Computed values

DFT-PBEsol gives wurtzite MgSe (P63mc) a cell volume per atom of 26 Å³/atom.
SevenNet-0+D3(BJ) (machine-learned potential) gives BaSrHfTiO6 (No. 47) a cell volume per atom of 13 Å³/atom.
DFT-PBEsol gives Fe6CoNiB8 (C2) a cell volume per atom of 8 Å³/atom.
DFT-PBEsol gives B2 TiZn (Pm-3m) a cell volume per atom of 15 Å³/atom.
SevenNet-0+D3(BJ) (machine-learned potential) gives CdCl2 (No. 164) a cell volume per atom of 26 Å³/atom. When CdCl2 (R-3m) is measured, the volume is 24.94 Å³/atom (diffraction).
DFT (LDA) predicts that β-Ga2O3 (C2/m) has a cell volume per atom of 10 Å³/atom. Measurements on Ga2O3 (C2/m) find a volume of 10.44 Å³/atom (273 K, diffraction).
DFT-PBE predicts that InScO3 (No. 12) has a cell volume per atom of 13 Å³/atom.
DFT-PBEsol predicts that ScGaBiAlO6 (No. 146) has a cell volume per atom of 11 Å³/atom.
PET-OMAD-S+D3(BJ) (machine-learned potential) predicts that Ga2SeS (No. 164) has a cell volume per atom of 22 Å³/atom.
PET-OMat-S (machine-learned potential) predicts that In2Ga2As2BiSb (Pm) has a cell volume per atom of 31 Å³/atom.
r²SCAN+rVV10 gives SiGe3C4 (No. 221) a cell volume per atom of 10 Å³/atom.
DFT-PBE gives SiSe2 (No. 43) a cell volume per atom of 32 Å³/atom. In the lab, SiSe2 (Ibam) shows a volume of 28.28 Å³/atom (diffraction).
DFT-PBEsol gives Y2Al3As2 (No. 12) a cell volume per atom of 20 Å³/atom.
MACE-MPA-0 (machine-learned potential) predicts that CdMg2ZnO4 (No. 38) has a cell volume per atom of 14 Å³/atom.
LDA+U predicts that Mn2CoZnF8 (No. 10) has a cell volume per atom of 11 Å³/atom.
MACE-MPA-0 (machine-learned potential) predicts that 211 MAX phase Nb2AlC has a cell volume per atom of 15 Å³/atom.
DFT-PBE predicts that LiBiO3 (No. 167) has a cell volume per atom of 12 Å³/atom.
DFT-PBE predicts that Al2AsSb (P-4m2) has a cell volume per atom of 27 Å³/atom.
LAK gives Cr6HgGe (No. 200) a cell volume per atom of 13 Å³/atom.
DFT-PBEsol gives Al2AsP (No. 115) a cell volume per atom of 22 Å³/atom.
GFN1-xTB (tight binding) gives Si4CSn3 (No. 6) a cell volume per atom of 21 Å³/atom.
SevenNet-l3i5 (machine-learned potential) predicts that HfTiN2O (No. 9) has a cell volume per atom of 12 Å³/atom.
r²SCAN+D3(BJ) gives 1T-TaS2 (P-3m1) a cell volume per atom of 19 Å³/atom. In experiments on TaS2 (Fmm2), the volume is 35.06 Å³/atom (diffraction).
DFT-PBEsol predicts that BaSrHgBi2 (No. 46) has a cell volume per atom of 37 Å³/atom.
DFT-PBEsol gives TaZrN (No. 129) a cell volume per atom of 14 Å³/atom.
PET-OMat-S (machine-learned potential) predicts that Mo3Al3SiGe2 (No. 5) has a cell volume per atom of 15 Å³/atom.
DFT (LDA) predicts that wurtzite InP has a cell volume per atom of 25 Å³/atom. When InP (F-43m) is measured, the volume is 25.27 Å³/atom (diffraction).
rev-vdW-DF2 gives Pb3SnO4 (No. 6) a cell volume per atom of 19 Å³/atom.
DFT-PBEsol predicts that SiGe3As4O2 (No. 1) has a cell volume per atom of 21 Å³/atom.
DFT-PBE predicts that LiAg (I41/amd) has a cell volume per atom of 17 Å³/atom. When LiAg (Pm-3m) is measured, the volume is 15.90 Å³/atom (diffraction).
DFT-PBEsol gives AlIn2GaO6 (No. 146) a cell volume per atom of 11 Å³/atom.
PET-OMat-S (machine-learned potential) gives YTaC2 (No. 166) a cell volume per atom of 13 Å³/atom.